Calculated properties

tetragonal N2OSiTi (space group I4mm)
functional: r2SCAN+rVV10
calculated smallest direct gap: 2.421 eV

rhombohedral Al3As2In2Sb3 (space group R3m)
functional: r2SCANh
calculated smallest direct gap: 1.079 eV

trigonal Al6AsN2P3 (space group P3m1)
functional: HSE06
calculated smallest direct gap: 0.200 eV

Li2HfI6 (space group R-3)
functional: PBEsol
calculated smallest direct gap: 2.109 eV

cubic LiPtVZn (space group F-43m)
functional: WC
remark: doubtful: the gap is so narrow that the bands may be crossed or inverted
calculated smallest direct gap: 0.473 eV

α-stannous sulfide (space group Pnma), under 4.5 GPa
functional: HSE06
calculated smallest direct gap: 1.089 eV
experiment: SnS (alpha-SnS, orthorhombic Pnma) at ambient pressure: smallest direct gap 1.3 eV (single crystal, 300 K, spectroscopic ellipsometry)

tetragonal ordered In0.4Al0.6As (space group I-4m2)
functional: revPBE0
calculated smallest direct gap: 2.430 eV

rhombohedral BiRbS2 (space group R3m)
functional: HSE06
calculated smallest direct gap: 2.397 eV

rhombohedral As3HgO6Tl (space group R3)
functional: HSE03
calculated smallest direct gap: 3.006 eV
hole mass (harmonic mean over directions): 1.265 m_e
shear modulus (Hill average): 11.13 GPa
Young's modulus (Hill average): 29.58 GPa
elastic constant C11: 41.00 GPa
elastic constant C12: 22.34 GPa

monoclinic Br2ClHRb4 (space group P2/m), under uniaxial strain of -1% in the [001] direction
functional: PBEsol
calculated smallest direct gap: 3.675 eV

YZnSbO (space group P4/nmm)
functional: HSE06
calculated smallest direct gap: 1.217 eV
hole mass (harmonic mean over directions): 0.290 m_e

tetragonal AlGaN5Sc3 (space group I4mm)
functional: r2SCAN
calculated smallest direct gap: 0.741 eV

rhombohedral Al2B2O7Sr (space group R32), in the CaAl2B2O7 lattice
functional: PBEsol
calculated smallest direct gap: 4.893 eV

orthorhombic CuGaSSe (space group I2_12_12_1)
functional: HSE06
calculated smallest direct gap: 1.743 eV
experiment: CuGaSSe (I-42d): optical gap 1.92 eV (absorption)

3R-molybdenum(IV) selenide (space group R3m), under uniaxial strain of -2.4% in the [0001] direction
functional: optB88-vdW
calculated smallest direct gap: 1.430 eV
experiment: unstrained MoSe2 (P63/mmc): smallest direct gap 1.57 eV (300 K, A exciton transition energy, exciton binding not added)

monoclinic CdCuGaS3 (space group Cm), under biaxial strain of -3% in the (001) plane
functional: PBE0
calculated smallest direct gap: 2.170 eV

cubic zirconium(IV) silicate (space group F-43m), in the TiSiO4 lattice
functional: SCAN
calculated smallest direct gap: 5.449 eV

tetragonal zinc diphosphide (space group I4_122)
functional: TPSS
calculated smallest direct gap: 2.012 eV
experiment: ZnP2 (P43212): smallest direct gap 2.46 eV (at an unstated temperature)

tetragonal Ba4C2CuNaO10 (space group I-42m), under 12 GPa
functional: DD-RSH-CAM
calculated smallest direct gap: 5.994 eV

monoclinic Au2SSe3SnZn (space group Cm)
functional: HSE06
calculated smallest direct gap: 0.500 eV
hole mass (harmonic mean over directions): 0.168 m_e

Fr2AgScBr2Cl4 (space group I4/mmm)
functional: PBEsol
calculated smallest direct gap: 2.962 eV

In5GaAs6 (space group P3m1)
functional: B3PW91
calculated smallest direct gap: 0.618 eV

CaZn3SeTe3 (space group R3m), -1.6% biaxial strain in the (0001) plane
functional: HSEsol
calculated smallest direct gap: 2.123 eV

rhombohedral NaSbSe2 (space group R3m)
functional: HSE06
calculated smallest direct gap: 1.421 eV
experiment: NaSbSe2 (Fm-3m): band gap 1.3 eV (298 K, approximate)